First-principles data

Crystal	Space group	System	Method	Result	lab value
Mg₃CdS₄	P3m1, No. 156	-	PBEsol	ρ 2.818 g/cm³; nearest-neighbor distance averaged over all atoms 2.456 angstrom; unit-cell parameter a 4.043 angstrom; unit-cell parameter c 13.05 angstrom; Mg-site bond length averaged over the 4 nearest neighbours 2.453 angstrom	-
TiSSe	P3m1, No. 156	-	PBE+D3(BJ)	ρ 4.553 g/cm³; nearest-neighbor distance averaged over all atoms 2.449 angstrom; unit-cell parameter a 3.415 angstrom; unit-cell parameter c 5.738 angstrom; Ti-site bond length averaged over the 6 nearest neighbours 2.476 angstrom	-
TiAl₂SrO₆	P4/mmm, No. 123	-	r²SCAN	ρ 4.831 g/cm³; nearest-neighbor distance averaged over all atoms 1.960 angstrom; unit-cell parameter a 3.664 angstrom; unit-cell parameter c 7.308 angstrom; Al-site bond length averaged over the 6 nearest neighbours 1.838 angstrom	-
Lu₄PO₄Cl	C2/m, No. 12	-	PBE	ρ 8.181 g/cm³; nearest-neighbor distance averaged over all atoms 2.297 angstrom; lattice parameter b 3.743 angstrom	-
Pb₅Li₁₈Si₃	P3m1, No. 156	-	PBE	ρ 4.341 g/cm³; nearest-neighbor distance averaged over all atoms 2.698 angstrom; unit-cell parameter a 4.641 angstrom; unit-cell parameter c 25.53 angstrom; mean first-shell distance ⟨R⟩ for the Pb site 3.025 angstrom	-
Sn₃V₁₀Si₃	P6̄2m, No. 189	-	r²SCAN	ρ 6.592 g/cm³; nearest-neighbor distance averaged over all atoms 2.474 angstrom; unit-cell parameter a 7.414 angstrom; unit-cell parameter c 5.026 angstrom; Sn-site bond length averaged over the 11 nearest neighbours 2.735 angstrom	-
NiCo	P6₃/mmc, No. 194	-	r²SCAN	ρ 9.232 g/cm³; nearest-neighbor distance averaged over all atoms 2.453 angstrom; unit-cell parameter a 2.453 angstrom; unit-cell parameter c 8.120 angstrom; Ni-site bond length averaged over the 12 nearest neighbours 2.464 angstrom	-
Hg₂Pt	Fm3̄m, No. 225	-	PBE	ρ 14.22 g/cm³; nearest-neighbor distance averaged over all atoms 2.828 angstrom; unit-cell parameter a 6.531 angstrom; Hg-site bond length averaged over the 4 nearest neighbours 2.828 angstrom	Hg2Pt (Hg2Pt type, tetragonal, P4/mmm): density = 15.6 g/cm³ (calculated from lattice parameters)
ThV2H2	P6/mmm	-	r²SCAN	ρ 8.774 g/cm³; nearest-neighbor distance averaged over all atoms 2.059 angstrom; unit-cell parameter a 4.342 angstrom; unit-cell parameter c 3.893 angstrom; V-site bond length averaged over the 2 nearest neighbours 1.947 angstrom	-
Ti₃CoLa₂O₁₀	I4̄m2, No. 119	-	PBEsol	ρ 5.522 g/cm³; nearest-neighbor distance averaged over all atoms 1.973 angstrom; unit-cell parameter a 3.788 angstrom; unit-cell parameter c 26.84 angstrom; Co-site bond length averaged over the 4 nearest neighbours 2.010 angstrom	-
CuKCl₂	P4/mmm, No. 123	-	PBE	ρ 2.964 g/cm³; nearest-neighbor distance averaged over all atoms 2.878 angstrom; unit-cell parameter a 4.110 angstrom; unit-cell parameter c 5.755 angstrom; K-site bond length averaged over the 6 nearest neighbours 2.897 angstrom	-
MgSnN2	P3m1	-	PBE	ρ 4.895 g/cm³; nearest-neighbor distance averaged over all atoms 2.069 angstrom; unit-cell parameter a 3.458 angstrom; unit-cell parameter c 5.604 angstrom; mean first-shell distance ⟨R⟩ for the Sn site 2.016 angstrom	-
Ba3ZrHf2O9	Cmmm	-	PBE	ρ 7.477 g/cm³; nearest-neighbor distance averaged over all atoms 2.270 angstrom; unit-cell parameter a 5.947 angstrom; lattice parameter b 17.84 angstrom; unit-cell parameter c 4.204 angstrom; Hf-site bond length averaged over the 6 nearest neighbours 2.098 angstrom	-
Pb2ZrSnO6	Pmm2	-	PBEsol	ρ 8.506 g/cm³; nearest-neighbor distance averaged over all atoms 2.126 angstrom; unit-cell parameter a 4.106 angstrom; lattice parameter b 8.169 angstrom; unit-cell parameter c 4.192 angstrom; Sn-site bond length averaged over the 5 nearest neighbours 2.044 angstrom	-
zincblende SiGe	-	biaxial ε∥ = +1.5%, (001) plane	PBEsol	ρ 3.866 g/cm³; nearest-neighbor distance averaged over all atoms 2.413 angstrom; shortest Si–neighbor distance in the first coordination shell 2.413 angstrom; largest Si–ligand distance in the first coordination shell 2.413 angstrom; strain perpendicular to the (001) plane -1.145 %	-
Si₅Ge₃	P4̄3m, No. 215	biaxial ε∥ = -2%, (110) plane	PBEsol	ρ 3.659 g/cm³; nearest-neighbor distance averaged over all atoms 2.347 angstrom; shortest Ge–neighbor distance in the first coordination shell 2.361 angstrom; largest Ge–ligand distance in the first coordination shell 2.383 angstrom; strain perpendicular to the (110) plane 1.105 %	-
Co₅Ir₃Si₈	Cm, No. 8	-	PBE	ρ 8.950 g/cm³; nearest-neighbor distance averaged over all atoms 2.323 angstrom; unit-cell parameter a 12.38 angstrom; lattice parameter b 6.061 angstrom; unit-cell parameter c 5.419 angstrom; conventional unit-cell parameter β 90.73 °	-
TiRbSSe	Pmm2, No. 25	-	LDA	ρ 3.424 g/cm³; nearest-neighbor distance averaged over all atoms 2.536 angstrom; unit-cell parameter a 3.910 angstrom; lattice parameter b 4.073 angstrom; unit-cell parameter c 7.442 angstrom; Rb-site bond length averaged over the 4 nearest neighbours 3.159 angstrom	-
Mg₄CdSSe₄	Imm2, No. 44	-	PBE	ρ 3.473 g/cm³; nearest-neighbor distance averaged over all atoms 2.553 angstrom; unit-cell parameter a 4.232 angstrom; lattice parameter b 21.11 angstrom; unit-cell parameter c 5.970 angstrom; Mg-site bond length averaged over the 4 nearest neighbours 2.576 angstrom	-
NdOI	P4/nmm, No. 129	-	PBEsol	ρ 6.532 g/cm³; nearest-neighbor distance averaged over all atoms 2.658 angstrom; unit-cell parameter a 4.004 angstrom; unit-cell parameter c 9.107 angstrom; I-site bond length averaged over the 18 nearest neighbours 3.885 angstrom	a = 4.056, c = 9.183 Å (PbFCl type)
NiVHf₂	P4/mmm, No. 123	-	PBEsol	ρ 12.00 g/cm³; nearest-neighbor distance averaged over all atoms 2.749 angstrom; unit-cell parameter a 3.158 angstrom; unit-cell parameter c 6.478 angstrom; Ni-site bond length averaged over the 8 nearest neighbours 2.740 angstrom	-
AlCNi₃	Pm3̄m, No. 221	-	PBEsol	ρ 6.883 g/cm³; nearest-neighbor distance averaged over all atoms 2.019 angstrom; unit-cell parameter a 3.730 angstrom; Al-site bond length averaged over the 12 nearest neighbours 2.637 angstrom	-
ZrPbTe₃	P4mm, No. 99	-	PBE	ρ 5.774 g/cm³; nearest-neighbor distance averaged over all atoms 2.861 angstrom; unit-cell parameter a 5.540 angstrom; unit-cell parameter c 6.383 angstrom; mean first-shell distance ⟨R⟩ for the Te site 2.859 angstrom	-
Zn₂SiGeSb₄	Pc, No. 7	-	r²SCAN	ρ 5.321 g/cm³; nearest-neighbor distance averaged over all atoms 2.607 angstrom; unit-cell parameter a 7.064 angstrom; lattice parameter b 7.393 angstrom; unit-cell parameter c 11.12 angstrom; conventional unit-cell parameter β 129.4 °	-
Zr₄SeTe₇	P3m1, No. 156	-	rVV10	ρ 5.952 g/cm³; nearest-neighbor distance averaged over all atoms 2.918 angstrom; unit-cell parameter a 3.942 angstrom; unit-cell parameter c 27.72 angstrom; Zr-site bond length averaged over the 6 nearest neighbours 2.929 angstrom	-
SnHf₃O₈	P4̄m2, No. 115	-	r²SCAN	ρ 9.757 g/cm³; nearest-neighbor distance averaged over all atoms 2.040 angstrom; unit-cell parameter a 3.561 angstrom; unit-cell parameter c 10.50 angstrom; Sn-site bond length averaged over the 4 nearest neighbours 2.046 angstrom	-
AlGa₂InS₆	R3, No. 146	-	PBE	ρ 4.043 g/cm³; nearest-neighbor distance averaged over all atoms 2.421 angstrom; unit-cell parameter a 6.289 angstrom; unit-cell parameter c 17.03 angstrom; S-site bond length averaged over the 4 nearest neighbours 2.526 angstrom	-
KInP2S7	C2	-	PBE	ρ 2.427 g/cm³; nearest-neighbor distance averaged over all atoms 2.227 angstrom; unit-cell parameter a 8.919 angstrom; lattice parameter b 10.16 angstrom; unit-cell parameter c 6.817 angstrom; conventional unit-cell parameter β 102.8 °	a = 8.751, b = 9.969 Å (X-ray diffraction, on the paper's own axes); KInP2S7 (phase not stated): density = 2.686 g/cm³ (single crystal, calculated from X-ray cell)
niobium(V) oxide	P2₁/m, No. 11	-	PBE+D3(BJ)	ρ 4.923 g/cm³; unit-cell parameter a 6.687 angstrom; lattice parameter b 3.806 angstrom; unit-cell parameter c 7.046 angstrom; conventional unit-cell parameter β 90.04 °	Nb2O5 (phase not stated): density = 4.47 g/cm³
PbGe	F4̄3m, No. 216	-	PBE	ρ 6.939 g/cm³; nearest-neighbor distance averaged over all atoms 2.791 angstrom; unit-cell parameter a 6.446 angstrom; Ge-site bond length averaged over the 4 nearest neighbours 2.791 angstrom	-
La2CrMnS6	Fm-3m	-	PBEsol	ρ 5.001 g/cm³; nearest-neighbor distance averaged over all atoms 2.475 angstrom; unit-cell parameter a 9.152 angstrom; Cr-site bond length averaged over the 6 nearest neighbours 2.293 angstrom	-
MnLiSrAs₂	I4̄m2, No. 119	-	PBEsol	ρ 5.064 g/cm³; nearest-neighbor distance averaged over all atoms 2.643 angstrom; unit-cell parameter a 4.160 angstrom; unit-cell parameter c 11.34 angstrom; Li-site bond length averaged over the 4 nearest neighbours 2.479 angstrom	-